Simulation summary

AlOCl (Pca21) by r²SCAN+rVV10 => atomic volume 18 Å³/atom; vs experiment: AlOCl (Pmmn): volume = 16.71 Å³/atom (diffraction)